compound, space group, method, remark, ω_max(Γ) [cm^-1], experiment
CsPbI3, P63/mmc, r²SCAN+rVV10, without LO-TO splitting, 125, -
Pb2BaF6, "P-3m1, #164", r²SCAN, without LO-TO splitting, 316, -
zirconium tetrachloride, "P21/c, #14", r²SCAN+D4, without LO-TO splitting, 387, -
LiBeSb, P63mc, r²SCAN, without LO-TO splitting, 457, -
dolomite-type barium titanium borate, "R-3, #148", HSE, without LO-TO splitting, 1251, -
sodium hexafluorobismuthate, "R-3, #148", r²SCAN+rVV10, without LO-TO splitting, 565, -
stannous sulfate, "Pnma, #62", r²SCAN+rVV10, without LO-TO splitting, 1240, -
zinc hydroxyfluoride, "Cc, #9", r²SCAN, without LO-TO splitting, 3699, -
Na2TlAgBr4, P4/mmm, r²SCAN, without LO-TO splitting, 121, -
spinel magnesium indium sulfide, -, r²SCAN+rVV10, without LO-TO splitting, 359, -
KB2F7, "P1, #1", r²SCAN+rVV10, without LO-TO splitting, 1261, -
Ba3ZnO4, R3m, r²SCAN, without LO-TO splitting, 532, -
Mo3HgTe2Se4, "P-6m2, #187", r²SCAN+rVV10, without LO-TO splitting, 346, -
tetragonal YOCl, P4/nmm, HSE, without LO-TO splitting, 525, -
rubidium azide, "C2/m, #12", r²SCAN, without LO-TO splitting, 2126, RbN3 (I4/mcm): highest zone-centre phonon = 2008 cm⁻¹ (infrared)
LiNb3O8, P-62m, HSE, without LO-TO splitting, 849, -
Bi2LaO4Cl, "P4/mmm, #123", r²SCAN+rVV10, without LO-TO splitting, 522, -
lanthanum sulfide bromide, "P21/c, #14", r²SCAN+D4, without LO-TO splitting, 309, -
GaCuSi2P4, "Pmn21, #31", r²SCAN, without LO-TO splitting, 510, -
alpha-copper(I) tetrachloroaluminate, -, r²SCAN, without LO-TO splitting, 510, -
BiAuO2, C2/m, r²SCAN, without LO-TO splitting, 633, -
silver iodate, "Pbca, #61", r²SCAN+D4, without LO-TO splitting, 771, -
Cs2PdCl4, P4/mmm, r²SCAN+rVV10, without LO-TO splitting, 315, -
LiScSe2, I41/amd, r²SCAN, without LO-TO splitting, 246, -
Tl2IBr, "Fm-3m, #225", r²SCAN+rVV10, without LO-TO splitting, 85, -
HgBi2O4, "C2/m, #12", r²SCAN+D4, without LO-TO splitting, 591, -
CaLiAs, "Pnma, #62", r²SCAN+rVV10, without LO-TO splitting, 395, -
KBiF4, P4/mmm, r²SCAN+rVV10, without LO-TO splitting, 376, -
Na2Sr2Ti4VSi2O16(PO4), C2, r²SCAN, without LO-TO splitting, 1052, -
NaSbSe2, C2/c, r²SCAN, without LO-TO splitting, 204, -
zinc selenocyanate, "I-4, #82", r²SCAN, without LO-TO splitting, 2214, -
HfLuRbO4, "P2/m, #10", r²SCAN+rVV10, without LO-TO splitting, 612, -